First-principles data

## η-AuSn4 [No. 68]
B3LYP results
volume: 28 Å^3/atom
observed: AuSn4 (Aea2): volume 24.84 Å³/atom (diffraction)